With DFT-PBEsol, we obtain for Ti2SnN (space group P63/mmc) a volume of 14 Å³/atom.
With r2SCAN+rVV10, we obtain for Ca2ZnNiRu (space group Cm) a volume of 20 Å³/atom.
With DFT-r2SCAN, we obtain for thallium aluminum molybdate (space group P-3m1) a volume of 16 Å³/atom.
Calculations on HP-Bi2O3 (space group P31c) (+1.6% biaxial strain in the (10-10) plane) with DFT-r2SCAN yield a volume of 16 Å³/atom. Experimentally, unstrained Bi2O3 (P-421c) has a volume of 16.91 Å³/atom (diffraction).